Computed values

Compound & Space group & Case & Method & Remark & Calculated band gap [eV] & observed \\
\hline
Pt$_{2}$S$_{2}$Se$_{4}$Zr & P3m1, #156 & - & r²SCAN+rVV10 & doubtful: the gap is so narrow that the bands may be crossed or inverted & 0.02 & - \\
AsB$_{5}$N$_{2}$P$_{2}$ & Imm2, #44 & - & HISS & - & 2.12 & - \\
AgCuP & F-43m, #216 & - & HISS & - & 0.00 & - \\
B2 AlRu & - & +1.5% biaxial strain in (110), no Poisson relaxation & HSE06 & - & 0.00 & unstrained AlRu (Pm-3m): band gap 0 eV (metallic, no gap) \\
GeKO$_{5}$Ta & C2/c, #15 & - & HSE06 & - & 4.99 & - \\
YAuO2 & P63/mmc & - & M08-SO & - & 5.97 & - \\
CuRuY & Imma, #74 & - & PBEsol & - & 0.00 & - \\
NbRhSn & F-43m, #216 & +1.5% uniaxial deformation along [111], cell otherwise fixed & GLLB-SC & - & 1.26 & - \\
CoGa$_{2}$ & P4/mmm, #123 & +2% biaxial strain in (110), no Poisson relaxation & HSE06 & - & 0.00 & - \\
AuPtTi & P4/nmm, #129 & - & N12 & - & 0.00 & - \\
ordered Mg$_{0.75}$Zn$_{0.25}$O & Pm-3m, #221 & (001)-plane biaxial strain: +2% & N12-SX & - & 3.92 & - \\
AlCuZn$_{2}$ & Cmmm, #65 & - & HSE06 & - & 0.00 & - \\
Hg$_{2}$Mg$_{2}$SeTe$_{3}$ & P-4m2, #115 & - & HSE06 & - & 1.25 & - \\
Ag2CuIn & F-43m & - & HSE06 & - & 0.00 & - \\
Ni$_{2}$SbSn & P-6m2, #187 & (0001)-plane biaxial strain: +2.4% & LDA & - & 0.00 & - \\
InAl3Bi4 & P3m1 & - & LDA (VWN) & - & 0.00 & - \\
Au$_{2}$ZnZr & Fm-3m, #225 & - & HSEsol & - & 0.00 & - \\
Cu3Al3Se4S2 & Cm & - & HSE06 & - & 0.40 & - \\
HfYZn$_{4}$ & P4/mmm, #123 & keeping the YHfCu$_{4}$ lattice & mBEEF & - & 0.00 & - \\
AuPd & P-6m2, #187 & keeping the PtPd lattice & LDA & - & 0.00 & - \\
Al$_{5}$As$_{4}$In$_{2}$Sb$_{3}$ & R3m, #160 & - & HSE06 & - & 0.38 & - \\
Cu$_{4}$S$_{3}$Se$_{5}$Si$_{2}$Zn$_{2}$ & P1, #1 & shear strain of +2.25% between the [001] and [100] directions & PBE0 & - & 2.78 & - \\
I$_{4}$MnRb$_{2}$ & I4/mmm, #139 & - & PBEsol+DMFT & - & 3.27 & - \\
InS & Pnnm, #58 & (100)-plane biaxial strain: +0.5% & HSE06 & - & 2.15 & unstrained InS (orthorhombic, Pnnm): band gap 2.11 eV (single crystal, 10 K, optical absorption) \\
MgTe & P4$_{2}$/mnm, #136 & - & LDA & - & 2.20 & MgTe (F-43m): band gap 3.67 eV (2 K) \\
In2CuGa3O6 & C2/m & - & PBEsol & - & 0.00 & - \\
TaCu5 & P4/mmm & - & rMS-RPBEl & - & 0.00 & - \\
HfTa2V3C6 & P4/mmm & - & HISS & - & 0.00 & - \\
MgSe$_{3}$Zn$_{2}$ & P31m, #157 & keeping the MgZn$_{2}$S$_{3}$ lattice & MN12-SX & - & 3.33 & - \\
Al3P2As & P3m1 & -0.75% uniaxial strain along [1-100] & HSE06 & - & 1.96 & - \\
Ba$_{3}$Fe$_{2}$S$_{6}$ & I4/mmm, #139 & - & PBEsol+DMFT & not the ground state & 0.00 & - \\
FeGaSi & F-43m, #216 & - & HSEsol & - & 0.00 & - \\